Calculated properties

When a sheet of GeBr2 is calculated with PBEsol (remark: without LO-TO splitting), the highest-frequency Γ mode without LO–TO splitting is 208 cm⁻¹. When In4PO4I (space group C2/m) (+2% uniaxial strain along [100]) is calculated with PBEsol, the average volume per atom is 19.0 Å³/atom. We ran MACE-MPA-0 (machine-learned potential) on V6CuNi (space group Pm-3) (remark: without LO-TO splitting) and found that its highest-frequency Γ mode without LO–TO splitting is 178 cm⁻¹. We ran CHGNet 0.3.0 (machine-learned potential) on ZrOHCl (space group Pmm2) (-1.6% biaxial strain in the (001) plane) (remark: doubtful: it relaxed to a cell whose proportions differ from the given one's by over 8%) and found that its average volume per atom is 13.7 Å³/atom. When ordered Ge0.75Sn0.25 (space group P-4m2) is calculated with SevenNet-0 (machine-learned potential), the formation energy is 0.03 eV/atom. When ZnGeSi2O7 (space group C2) (on the lattice of ZnSnSi2O7) is calculated with LDA, the calculated minimum direct band gap is 2.578 eV. When wurtzite HgTe (space group P63mc) (-1.5% biaxial strain in the (11-20) plane) is calculated with Stillinger-Weber (force field), the elastic strain energy is 2.941 meV atom⁻¹ and the mean in-plane stress σ_∥ (positive = tensile) is -0.937 GPa. When RuCo3GeSi3 (space group R3) (-0.8% uniaxial strain along [11-20]) is calculated with PET-OMat-S (machine-learned potential), the elastic strain energy is 0.558 meV atom⁻¹ and the uniaxial stress σ (positive in tension) is -1.918 GPa. When NaCl-type LiH (-1.2% biaxial strain in the (111) plane) is calculated with MACE-MPA-0 (machine-learned potential), the elastic strain energy is 0.867 meV atom⁻¹ and the mean in-plane stress σ_∥ (positive = tensile) is -1.516 GPa. We ran PBE on Hf3Mo2N5 (space group Immm) and found that its near-Fermi-level density of states (DOS, window half-width ≈ 0.2 eV) is 0.432 states/eV per atom. We ran LDA on ZnSiN2 (space group P3m1) (remark: doubtful) and found that its total (electronic + ionic) dielectric constant is 10.1. We ran PBE on BaAl2TiO6 (space group P4/mmm) and found that its calculated minimum direct band gap is 0.819 eV. We ran PBEsol on MgVAsO6 (space group Cm) and found that its average volume per atom is 12.5 Å³/atom. When cubic Y2O3 (space group Ia-3) (-3% biaxial strain in the (001) plane) is calculated with LAK, the calculated bandgap energy is 4.88 eV. In the lab, unstrained Y2O3 (cubic, Ia-3) shows a band gap of 5.6 eV. When Cu2ZnGeTe4 (space group I-42m) is calculated with MS2 (remark: doubtful: it includes the strain energy of another functional's geometry), the formation energy is -0.14 eV/atom. When InGaSe2 (space group P-3m1) is calculated with PBE+D3(BJ), the lowest q = 0 optical phonon frequency ν_opt (minus sign if imaginary) is 17.81 cm⁻¹. When half-Heusler ScNiSb (space group F-43m) is calculated with PBEsol, the average volume per atom is 18.3 Å³/atom. When ordered Cd0.5Hg0.5S (space group P-4m2) is calculated with LDA, the K_0 is 68 GPa. When Y3NbO7 (space group Cmmm) (at 20 GPa) is calculated with r2SCAN, the largest Nb–ligand distance in the first coordination shell is 1.949 Å and the relative change in volume ΔV/V_0 is -9.669 %. We ran GFN1-xTB (tight binding) on fcc Ir (space group Fm-3m) and found that its arithmetic mean of the Voigt and Reuss shear moduli is 108.5 GPa, its VRH-averaged elastic modulus E is 277.8 GPa, its elastic tensor component C11 is 348.3 GPa, its elastic tensor component C12 is 141.7 GPa, its elastic tensor component C44 is 112.1 GPa and its isotropic Poisson ratio (VRH) is 0.280. In the lab, it shows a shear modulus of 214 GPa, a Young's modulus of 517 GPa (fcc, 293 K, static), a C11 of 580 GPa (single crystal, 300 K), a C12 of 249 GPa (fcc), a C44 of 256 GPa (single crystal, 300 K) and a Poisson's ratio of 0.26. When AlInPAs (space group R3m) (-0.8% biaxial strain in the (11-20) plane) is calculated with r2SCAN, the effective mass of electrons is 0.11 m_e. We ran rigid-ion Morse (force field) on MgTiO3 (space group R3m) (remark: doubtful: the cell is unstable against strain in DFT) and found that its K_0 is 140 GPa. Experiment gives MgTiO3 (R-3) a bulk modulus of 161 GPa (single crystal, high-pressure single-crystal X-ray diffraction). When rock-salt InSb (space group Fm-3m) is calculated with PBE, the elastic tensor component C44 is 4.63 GPa. We ran r2SCAN on ZnHgSTe (space group P4/mmm) and found that its formation energy is -0.11 eV/atom.